Compound & Symmetry & Case & Functional & Remark & Result & measured \\
\hline
tetragonal Cd$_2$InFe$_3$ & P4/mmm & - & r²SCAN & - & min. optical phonon freq. at Γ (imag. as negative) 41.63 1/cm & - \\
CdGe2ZnO4 & Imm2 & - & HSE06 & - & theoretical E$_g$^dir 2.243 eV & - \\
tetragonal Hf$_3$Te$_2$ & I4/mmm & uniaxial strain ε = +2.25% along [100] & LDA & - & electronic density of states near the Fermi level (within about 0.2 eV) 0.484 states/eV per atom & - \\
hexagonal Co$_5$Ru & P$\bar{6}$2m & - & RPA@PBEsol & doubtful: it includes the strain energy of another functional's geometry & ΔH$_f$ 0.06 eV atom⁻¹ & - \\
tetragonal NiCo$_4$RuTi$_4$ & P4/mmm & -1.5% equibiaxial strain in (001) & PBEsol & - & electronic density of states near the Fermi level (within about 0.2 eV) 1.007 states/eV per atom; strain-induced change in total energy 7.854 meV/atom; mean biaxial stress (tension positive) -6.168 GPa & - \\
monoclinic CsSbH & C2/m & - & HSE06 & - & ΔH$_f$ -0.28 eV atom⁻¹ & - \\
orthorhombic ordered TaGa$_{0.75}$Al$_{0.25}$ & Pmm2 & - & r2SCAN+SOC & - & electronic density of states near the Fermi level (within about 0.2 eV) 0.209 states/eV per atom & - \\
orthorhombic HgYCsSe$_3$ & Cmcm & uniaxial strain ε = +1.5% along [010] & vdW-DF-C09 & - & theoretical E$_g$^dir 1.476 eV & unstrained HgYCsSe3 (Cmcm): band gap = 2.54 eV (single crystal, (001) face, single-crystal optical absorption) \\
YBrClI & P-1 & +0.5% uniaxial strain along [010] & MS1 & - & theoretical E$_g$^dir 3.161 eV & - \\
cubic AlMo$_3$ & Fm$\bar{3}$m & - & EAM (force field) & without LO-TO splitting & maximum zone-center phonon frequency (no LO-TO splitting) 270 1/cm & - \\
cubic CoTi$_2$ & Fd$\bar{3}$m & - & EAM (force field) & - & average volume per atom 15.6 Å3/atom & - \\
cubic Li$_2$IrMg & F$\bar{4}$3m & - & PET-MAD-S 1.6 (machine-learned potential) & - & bulk modulus 68 GPa & - \\
N & P-1 & -0.75% uniaxial strain along [010] & HSE06+D3(BJ) & - & theoretical band-gap energy 8.90 eV & N2 (Pa-3): optical gap = 8.5 eV (film, 6 K, VUV absorption) \\
orthorhombic Al$_4$NiPtAgRu & Pmmm & - & vdW-DF-C09 & - & theoretical band-gap energy 0.00 eV & - \\
hexagonal PbMg$_7$ & P$\bar{6}$m2 & - & r²SCAN & - & electronic density of states near the Fermi level (within about 0.2 eV) 0.417 states/eV per atom & - \\
rhombohedral COS & R3m & at p = 2 GPa & HSEsol & - & theoretical band-gap energy 5.70 eV & - \\